Within rVV10, Ni2PtSe6 (R-3) is found to have a mean atomic volume of 20 Å3/atom.
MgSc2In (Fm-3m) was studied in MS-PBEl, where its heat of formation equals -0.3 eV/atom.
Sc2Zr2Au (I4/mmm) was studied in DFT-PBEsol, where its ρ0 × λ (∥ c) equals 11.98 10⁻¹⁶ Ω m².
vacancy-ordered double perovskite Rb2TeBr6 (Fm-3m) was studied in DFT (r2SCAN), where its crystallographic density Dx equals 4.032 g/cm³, its average nearest-neighbor distance ⟨dNN⟩ equals 2.964 angstrom, its cell parameter a equals 10.86 angstrom and its avg. NN distance at the Rb site (12 neighbors) equals 3.840 angstrom. Measurements on it find a = 10.774 Å (synchrotron powder X-ray diffraction).
Within SevenNet-0 (machine-learned potential), ZrTa5 (Cmmm) (remark: without LO-TO splitting) is found to have a highest phonon wavenumber at q = 0 (without LO–TO splitting) of 149 cm⁻¹.
Within DFT-PBEsol, Zn4S3Te (I-42m) is found to have a harmonic average of the effective mass of holes over crystal directions of 0.305 m_0, a GH of 31.19 GPa, a modulus of elasticity (Hill average) of 81.39 GPa, a c11 of 95.68 GPa, a c12 of 56.24 GPa and a c13 of 56.70 GPa.
Within evGW@r²SCAN, SnSiO4 (Cmmm) (at 5 GPa) is found to have a calculated minimum direct band gap of 5.690 eV.
In2Te2BrI (Cm) was studied in PET-OMat-S+D3(BJ) (machine-learned potential), where its lowest zone-centre optic mode frequency (negative when imaginary) equals 20.64 cm⁻¹.
Within mBEEF, NbCrC2 (P4/mmm) is found to have a net magnetization of 0.6 Bohr magnetons per atom.
Sc6NiRu2Ir3 (C2/m) (+3% uniaxial strain along [010]) was studied in DFT-PBEsol, where its lowest zone-centre optic mode frequency (negative when imaginary) equals 103.3 cm⁻¹.
Within MGGAC, AgAl2O3Br (Cm) (remark: doubtful) is found to have a harmonic average of the effective mass of holes over crystal directions of 0.708 m_0.
HPbSeCl (C2/m) was studied in r²SCAN+rVV10, where its mean atomic volume equals 24 Å3/atom.
Within PBE0, Pb7S5SeTe (R3m) is found to have a calculated minimum direct band gap of 1.400 eV.
AgTaCu2 (P-6m2) was studied in DFT-PBEsol, where its Debye temperature from elastic constants equals 257.5 K.
Within r²SCAN+D4+SOC, In2S (Cmcm) (-4.5% biaxial strain in the (001) plane) is found to have a density of states within about 0.2 eV of the Fermi energy of 0.208 states/eV per atom, an energy relative to the unstrained structure of 49.83 meV atom⁻¹ and an average of the two in-plane principal stresses (tension taken as positive) of -8.277 GPa.
Within hybrid DFT (HSE06), W4CuAgAl6 (C2/m) is found to have a Debye temperature from elastic constants of 334.9 K.